Calculated properties

[LDA] WSSe [Cm], +1.6% biaxial strain in the (100) plane: theoretical smallest direct gap = 1.218 eV [expt.: WSSe (alloy, P63/mmc): optical gap 1.77 eV (1 layer, micro-photoluminescence peak)]